{"compound": "MnP-type NiSi", "measured": "bulk modulus 165 GPa (powder, 300 K, synchrotron X-ray diffraction in a diamond anvil cell)", "method": "PBEsol, Reuss's bound at 300 K", "Reuss lower bound on the bulk modulus at T = 300 K from GGA-PBEsol [GPa]": 174}